How well do first-principles methods describe CdSnO3 (Pnma)?

Band gap. Experiment gives 3.0 eV (powder). Calculations give 3.29 eV with PBE0, 1.02 eV with TPSS, 2.42 eV with TASK, 0.82 eV with DFT (LDA), 1.13 eV with MS2, 0.58 eV with PBE+D3(BJ), 1.57 eV with LAK, 0.66 eV with DFT (PBE), 2.73 eV with mBJ, 0.83 eV with DFT (PBEsol), 2.83 eV with G0W0 with spin-orbit coupling, 3.54 eV with DD-RSH-CAM with spin-orbit coupling, 1.06 eV with OFR2 and 2.57 eV with hybrid DFT (HSE06).